W2CoCu (space group No. 123) / SevenNet-0 (machine-learned potential) / volume: 13.9 Å3/atom
Co5Ni (space group No. 10), (001) plane strained biaxially by +1.5% / GGA-PBEsol / volume: 10.6 Å3/atom
NaAg3Li4S4 (space group P-43m), +2% biaxial strain in the (001) plane / CHGNet 0.3.0 (machine-learned potential) / energy difference ΔE with respect to the unstrained lattice: 1.568 meV per atom / average in-plane stress (tensile positive): 0.645 GPa
Ti2Ta2Co2C (space group No. 119) / GGA-PBE / largest on-site spin moment: 0.120 μ_B
ZrTa6C7 (space group R-3m), +1% uniaxial strain along [0001] / GGA-PBEsol / DOS near EF (about ±0.4 eV): 0.297 states/eV per atom / energy difference ΔE with respect to the unstrained lattice: 1.646 meV per atom / applied uniaxial stress (σ > 0 for tension): 4.670 GPa
Zr2WSiO8 (space group No. 160) / r2SCAN+rVV10 (remark: doubtful: it includes the strain energy of another functional's geometry) / formation energy per atom: -2.72 eV atom⁻¹
Pb2SiSe4 (space group No. 14), +1% [001] uniaxial strain / HSE06@PBE / calculated VBM–CBM gap: 2.33 eV
Zr2Ag (space group I4/mmm), at 1.5 GPa / GGA-PBE / DOS near EF (about ±0.2 eV): 0.652 states/eV per atom / Fermi-surface average of vF: 4.245 10⁵ m/s
Ca2HgGa2O6 (space group No. 166) / GGA-PBEsol / density: 4.836 g/cm3 / average distance from each atom to its closest neighbor: 1.912 Å / a-axis lattice constant: 5.826 Å / unit-cell parameter c: 18.09 Å / mean distance d_avg of the 3 nearest atoms from the Ca site: 2.259 Å
Cd2ZnF6 (space group No. 71), at p = 3 GPa / GGA-PBEsol / calculated direct band gap: 3.123 eV
chalcopyrite MgSiN2 (space group I-42d) / HSE06@PBE / calculated VBM–CBM gap: 4.76 eV [measured: MgSiN2 (wurtzite-type superstructure, orthorhombic, Pna21): band gap = 5.6 eV (powder, X-ray absorption and emission spectroscopy)]
Mo2CrB2 (space group No. 127) / GGA-PBE / calculated lowest unoccupied minus highest occupied band energy on the Brillouin-zone sampling grid (can exceed the band gap, 0 if smaller than 0.1 eV): 0.00 eV
cubic perovskite rubidium lead trichloride (space group No. 221), at p = 0.5 GPa / r²SCAN / a-axis lattice constant: 5.611 Å / density: 3.750 g/cm3 / average distance from each atom to its closest neighbor: 3.038 Å / min. Cl–1NN distance: 2.806 Å / first-shell Cl bond distance (max.): 2.806 Å / volumetric strain: -1.919 %
ScGaZnO4 (space group No. 160), -1.5% [11-20] uniaxial strain / PET-OMat-S (machine-learned potential) / energy difference ΔE with respect to the unstrained lattice: 1.459 meV per atom / applied uniaxial stress (σ > 0 for tension): -2.702 GPa
KNa2Cl3 (space group No. 71), +2% [100] uniaxial strain / AM05 / volume: 26.4 Å3/atom
LaRu3Si2 (space group No. 191), at p = 4 GPa / GGA-PBE / softest optical mode frequency at q = 0 (negative if unstable): 37.44 cm⁻¹
PdVSi2 (space group No. 26) / PET-OMat-S (machine-learned potential) / softest optical mode frequency at q = 0 (negative if unstable): 108.2 cm⁻¹
FeCo3 (space group No. 123) / GGA-PBEsol / calculated VBM–CBM gap: 0.00 eV
manganese ditelluride (space group No. 205), in the RuTe2 lattice / LDA / DOS near EF (about ±0.4 eV): 1.021 states/eV per atom / spin polarization near the Fermi level: -38.19 % / largest on-site spin moment: 2.653 μ_B [measured: unstrained MnTe2 (Pa-3): ordered moment = 4.28 μB (for Mn, at 4 K)]
Tl2OsCl3Br3 (space group No. 42) / r²SCAN / net spin moment: 0.22 μ_B/atom
HfWAl (space group No. 187) / r²SCAN / D(EF): 0.378 states/eV per atom / Fermi-surface average of vF: 6.521 10⁵ m/s
WSTe (space group No. 160), at p = 1 GPa / vdW-DF-cx / volume: 20.9 Å3/atom
Ag3Cu5O4 (space group No. 8), (001) plane strained biaxially by +3% / GGA-PBEsol / a-axis lattice constant: 6.472 Å / lattice parameter b: 6.154 Å / unit-cell parameter c: 8.698 Å / density: 6.862 g/cm3 / average distance from each atom to its closest neighbor: 1.889 Å / min. Ag–1NN distance: 2.072 Å
GdAg3Si2 (space group No. 191) / MACE-MPA-0 (machine-learned potential) / Voigt–Reuss–Hill shear modulus: 31.18 GPa / VRH Young's modulus: 83.12 GPa / elastic stiffness coefficient c11: 117.7 GPa / elastic stiffness coefficient c12: 65.67 GPa / elastic stiffness coefficient c13: 60.07 GPa / elastic stiffness coefficient c33: 140.3 GPa
aluminium nitride (space group No. 194) / GGA-PBE / relative energy vs. the wurtzite polymorph: 330.8 meV per atom
manganomanganic oxide (space group No. 141), -1.5% [001] uniaxial strain / GGA-PBE (remark: not the ground state) / mean transverse normal strain: 0.423 %
corundum-type In2O3 (space group R-3c) / LDA / volume: 12.6 Å3/atom [measured: volume = 12.61 Å³/atom (diffraction)]
Ti3Co3Ge2Si (space group No. 189), (0001) plane strained biaxially by +1% / GGA-PBEsol / volume: 13.1 Å3/atom
TiIn (space group No. 123) / GGA-PBEsol / DOS near EF (about ±0.2 eV): 0.830 states/eV per atom / Fermi-surface average of vF: 3.580 10⁵ m/s / Voigt–Reuss–Hill shear modulus: 62.11 GPa / VRH Young's modulus: 156.6 GPa / elastic stiffness coefficient c11: 189.7 GPa / elastic stiffness coefficient c12: 59.92 GPa
CuIn (space group No. 187) / GGA-PBEsol / DOS near EF (about ±0.2 eV): 0.299 states/eV per atom
La2CoVO6 (space group No. 123) / GGA-PBEsol / DOS near EF (about ±0.2 eV): 0.374 states/eV per atom / spin polarization near the Fermi level: 59.89 % / largest on-site spin moment: 0.866 μ_B
zinc-blende BP (space group F-43m), -1% uniaxial strain along [110] / r²SCAN / energy difference ΔE with respect to the unstrained lattice: 1.536 meV per atom / applied uniaxial stress (σ > 0 for tension): -4.106 GPa